When Ti5Co2B12 (Immm) is calculated with r2SCAN meta-GGA, the bulk modulus B is 271 GPa.
We ran r2SCAN meta-GGA on C2Nb7 (C2/m) and found that its magnetic moment per atom is 0.00 Bohr magnetons per atom.
When a (0 1 1)-oriented surface of PoSeTe (P2_1/m) is calculated with r2SCAN+rVV10 (remark: perhaps lowered by a distortion), the surface energy is 0.24 J/m2.
We ran GGA-PBEsol on B2FeMn (I4_1md) and found that its volume per atom is 8.0 Å³ per atom.
When In2Rh (Fm-3m) is calculated with r2SCAN meta-GGA, the bulk modulus B is 107 GPa.
When cubic antiperovskite Ca3NP is calculated with AFQMC on the volume (with the RPA's size correction and r2SCAN's curve), the AFQMC bulk modulus is 66 GPa and the V0 (AFQMC) is 20.95 Å³ per atom. When it is measured, the volume is 21.16 Å³/atom (diffraction).
We ran r2SCAN meta-GGA on BCo3 (I-4) and found that its magnetocrystalline anisotropy field from self-consistent r2SCAN calculations is 0.5 T, its hardness parameter κ from self-consistent r2SCAN calculations is 0.40, its upper bound on (BH)_max from self-consistent r2SCAN is 351 kJ/m³ and its magnetic polarization (J = μ_0M) from r2SCAN is 1.43 T.
When CCr2N (C2/m) (double counting: fixed, bands: r2scan, kelvin: 600) is calculated with r2SCAN+DMFT at 600 K with a fixed double counting, the magnetic-ion PDOS normalized to the total DOS at the poorer DMFT gap edge (0 when the gap is absent or determined by a wide band) is 0.00 %.
We ran r2SCAN meta-GGA on O4Zn5 (P3m1) and found that its density is 5.61 g/cc, its formation energy ΔEcp relative to the most competing phases is 87 meV/atom, its atomisation energy per atom is 3.45 eV/atom and its density of states at the Fermi energy is 0.03 per eV per atom.
When Sr2MgAlN3 (P1) is calculated with r2SCAN meta-GGA, the density is 4.11 g/cc, the formation energy ΔEcp relative to the most competing phases is 45 meV/atom and the atomisation energy per atom is 4.37 eV/atom.
When Be3Mo2N6W (P3m1) is calculated with r2SCAN meta-GGA, the bulk modulus B is 296 GPa.
When O4Sc3 (Pnma) is calculated with r2SCAN meta-GGA, the formation enthalpy is -3.62 eV/atom.